| crystal | space group | system | measured | method | result |
|---|---|---|---|---|---|
| Al<sub>4</sub>P<sub>2</sub>AsSb | Pmm2, No. 25 | P = 4 GPa | - | revTPSS | calculated smallest direct gap 0.567 eV |
| CoFeB<sub>2</sub> | P2<sub>1</sub>/m, No. 11 | - | - | GGA-PBEsol | density of states within about 0.2 eV of the Fermi level 0.669 states/eV per atom; spin polarisation near the Fermi level -67.28 %; largest spin moment on one atom 0.979 μB |
| hcp Cu | P63/mmc | at 6 GPa | - | r²SCAN | density of states within about 0.2 eV of the Fermi level 0.293 states/eV per atom |
| Mg<sub>2</sub>Ge<sub>2</sub>N<sub>3</sub>Cl<sub>3</sub> | R3, No. 146 | (10-10) biaxial strain, ε = +2.4% | - | HSE | calculated band gap 2.94 eV |
| Pb<sub>4</sub>SiC<sub>3</sub> | P3m1, No. 156 | - | - | rev-vdW-DF2 | energy of formation 1.22 eV/atom |
| Cu<sub>4</sub>Ru | R-3m, No. 166 | - | - | PET-OMat-S (machine-learned potential) | volume 12.4 Å³/atom |
| NbZrSr<sub>2</sub>O<sub>6</sub> | P4/mmm, No. 123 | - | - | MACE-MPA-0 (machine-learned potential) | bulk modulus 159 GPa |
| thiospinel Ti<sub>2</sub>CuS<sub>4</sub> | - | (001) biaxial strain, ε = +2% | unstrained Ti2CuS4 (Fd-3m): volume 17.89 Å³/atom (293 K, diffraction) | r²SCAN | volume 18.1 Å³/atom |